Compound  Space group  Case  Method  Remark  Result  experimental value
Al5C3N  R-3m  no spin  DFT (r2SCAN)  -  density 3.02 g/cm³; cohesive energy 5.53 eV/atom; states at Fermi level 0.05 per eV per atom  Al5C3N (P63mc): density 3.039 g/cm³ (X-ray density, X-ray diffraction)
monoclinic Mn(IO3)2  P21  -  DFT (r2SCAN)  -  volume 15.4 Å³ per atom  -
tetragonal LaGeTe  I4/mmm  -  DFT (PBE)  -  net moment 0.00 μB per atom  -
orthorhombic K2LiBi  Cmcm  -  DFT (r2SCAN)  -  volume 37.4 Å³ per atom  -
ScTaCo2Sb2  R3m  -  DFT (PBE)  -  density 8.98 g/cm³; energy above competing phases -118 meV/atom; cohesive energy 5.20 eV/atom  -
NaGaTe2  I4/mcm  -  DFT (PBE)  -  energy of formation -0.59 eV per atom  -
monoclinic Nb2SeI6  Cc  -  hybrid DFT (HSE06)  -  calculated least direct gap 1.28 eV  -
tetragonal MgZr2Ni2  P4/mbm  -  DFT (r2SCAN)  -  density 6.30 g/cm³; energy above competing phases -6 meV/atom; cohesive energy 4.85 eV/atom; states at Fermi level 0.64 per eV per atom  -
antifluorite K2PtCl6  -  -  DFT (r2SCAN)  -  volume 26.1 Å³ per atom  volume 25.24 Å³/atom (120 K, diffraction)
defect stannite ZnIn2Se4  I-42m  -  r2SCAN+rVV10  -  volume 26.9 Å³ per atom  ZnIn2Se4 (I-4): volume 26.60 Å³/atom (diffraction)
cubic KCa3SiCl3  Pm-3m  -  HSEsol  -  energy of formation -1.66 eV per atom  -
AuCu3-type YIn3  Pm-3m  -  the RPA on formation and cohesion (on PBEsol's orbitals)  from fcc In  formation energy by the RPA -0.49 eV per atom  -
orthorhombic CuNiMnO4  Imma  -  DFT (r2SCAN)  -  volume 9.9 Å³ per atom  -
tetragonal TeO2  P42/mbc  -  hybrid DFT (HSE06)  -  calculated band gap 4.90 eV  TeO2 (α, P41212): optical gap 3.75 eV
NiSi3P4  Pmn21  -  DFT (PBE)  -  energy of formation -0.26 eV per atom  -
tetragonal Pd3AuS4  P42/m  -  DFT (r2SCAN)  -  bulk modulus 117 GPa  -